formula & space group & system & functional & remark & volume [Å³ per atom] & experimental value \\
\hline
KZnHgGaSe4 & I-4 & - & HSE06 & - & 28.6 & - \\
AgAlSiSe4 & I-4 & - & r2SCAN+rVV10 & - & 24.2 & - \\
RbLi2OCl & P4/mmm & - & LDA & - & 18.4 & - \\
Sr2ScSbO6 & C2/m & - & GAM & - & 13.4 & - \\
LaInGe2 & P-3m1 & - & r2SCAN & - & 25.2 & - \\
NiZnSi & P42/mmc & - & AM05 & - & 13.7 & - \\
Li2MgGeSeS3 & P1 & - & r2SCAN & - & 21.7 & - \\
YCo2SiSb & I4mm & - & HSE06 & doubtful & 17.7 & - \\
Au2Ge2BiSb & Pm & under uniaxial strain of -1% in the [001] direction & r2SCAN & - & 22.7 & - \\
tetragonal germanium(IV) oxide & - & - & PET-OMat-S+D3(BJ) (machine-learned potential) & - & 9.6 & volume = 9.21 Å³/atom (diffraction) \\
HfPt7 & Fm-3m & - & HSE12+SOC & - & 15.6 & - \\
tungsten dinitride & Fd-3m & under biaxial strain of +1.2% in the (001) plane & PET-OMAD-S (machine-learned potential) & - & 26.0 & unstrained WN2 (R-3m): volume = 13.18 Å³/atom (diffraction) \\
NaLi2SbBr6 & R-3 & - & r2SCAN+D3(BJ)-ATM & - & 27.8 & - \\
BaSr2S3 & P-3m1 & - & LDA & - & 27.5 & - \\
LaCuZnAl2 & I-4m2 & - & BLYP & - & 20.8 & - \\
RuRhGa2 & Fm-3m & - & HISS & - & 13.2 & - \\